First-principles data

CsTaMo3Se6S2 (P-6m2) | r2SCAN+rVV10 | G: 19 GPa | Young's modulus: 49 GPa
zirconium titanate (I-4m2, no. 119) | HSE06 | computed band gap E_g: 3.73 eV [experiment: ZrTiO4 (alloy, Pbcn): band gap 3.65 eV (diffuse reflectance at room temperature)]
Na2Li8O5 (C2/m) | r2SCAN | compression modulus: 66 GPa
Hf6Sn3C4 (P-6m2, no. 187) | r2SCAN | G: 98 GPa | Young's modulus: 242 GPa
tungsten sulfide selenide (Pnma, no. 62), start: r²SCAN | G0W0 from r2SCAN | smallest direct quasiparticle gap from G0W0 on top of r2SCAN: 2.07 eV | energy of the minimum direct gap above E_g in r²SCAN-based G₀W₀: 0.29 eV [experiment: WSeS (alloy, P63/mmc): optical gap 1.77 eV (1 layer, micro-photoluminescence peak)]
Sc2Ta3N7 (C2/m, no. 12) | r2SCAN | net spin moment: 0.00 μB/atom
ScRhV2O8 (C2/m, no. 12) | r2SCAN+U | G: 51 GPa | Young's modulus: 129 GPa
Rb3Hg2F7 (Cmcm, no. 63) | r2SCAN+rVV10 | cell volume per atom: 19.1 Å³/atom
YSc3O6 (P2_1/m, no. 11) | r2SCAN | net spin moment: 0.00 μB/atom
LiBaSrOsO6(331) surface (F-43m, no. 216) | r2SCAN | surface energy per unit area: 0.74 J/m^2
BiCuSI2 (P3m1), (11-20) surface | r2SCAN+rVV10 | surface energy per unit area: 0.28 J/m^2
Sc2O2Te (I4/mmm, no. 139) | HSE06 | computed band gap E_g: 0.55 eV
OsIrSiP7 (P1), (021) surface | r2SCAN (remark: may be polar) | surface energy per unit area: 1.57 J/m^2
Sc14Al5Hf2N12 (Pmma) | r2SCAN | heat of formation: -1.67 eV atom⁻¹
BaBeTe2 (I-42d) | r2SCAN+rVV10 | compression modulus: 39 GPa
indium mononitride (Pnnm, no. 58) | r2SCAN | G: 53 GPa | Young's modulus: 142 GPa
Hf2Au2N (P-3m1, no. 164) | r2SCAN | G: 54 GPa | Young's modulus: 145 GPa
Zr10Pb3B16 (P3m1, no. 156) | r2SCAN | cell volume per atom: 12.8 Å³/atom
Pt3In2 (Pmma, no. 51) | r2SCAN | net spin moment: 0.00 μB/atom
hafnium zirconate (P2_1, no. 4) | HSE06 | computed smallest direct gap: 5.85 eV | computed electronic band gap E_g with SOC included: 5.68 eV
BaCu2O(AsO4) (P2_12_12_1, no. 19) | r2SCAN (remark: the magnetic order is undecided) | maximum local magnetic moment: 0.64 μ_B | magnetisation μ_0M: 0.09 T | min(E_non-FM) − E_FM: 0.0 meV per magnetic atom
HgNb2S4 (R-3m) | r2SCAN+rVV10 | density: 5.90 g/cm³ | ΔE vs. competing phases: 25 meV/atom | cohesive energy: 4.84 eV atom⁻¹ | DOS at E_F: 0.68 per eV per atom
Ba14AcBi6In6TaO42 (R-3) | r2SCANh | net spin moment: 0.00 μB/atom
W7Mo(0001) surface (R-3m, no. 166) | r2SCAN | WF: 4.12 eV
RbTl3Ca8CoTa9NbSbO39 (P1, no. 1) | r2SCAN | compression modulus: 80 GPa
LiZn2BO4 (I-42m) | HSE06 | computed band gap E_g: 4.81 eV
Ni2AlSi(110) surface (P4/mmm, no. 123), ISPIN = 1 | r2SCAN | WF: 4.79 eV
RhPd2Au3Be4(001) surface (Amm2, no. 38) | r2SCAN (remark: on the RhAu side of (001), with the saddle 0.62 eV below the gas) | r2SCAN H2(g) dissociative chemisorption barrier: 0 eV
Lu2Mg7Sn (P4/mmm) | r2SCAN | heat of formation: -0.12 eV atom⁻¹
KLiPt4Al8 (R-3m, no. 166), compare: mixture | RPBE | V_0 (RPBE): 19.23 Å³/atom | RPBE formation energy: -0.759 eV atom⁻¹
KLaCo3Ge3 (P4/nmm) | r2SCAN+rVV10 | G: 30 GPa | Young's modulus: 73 GPa
Mg3W2O8(O2) (C2/c, no. 15) | r2SCAN+U | compression modulus: 119 GPa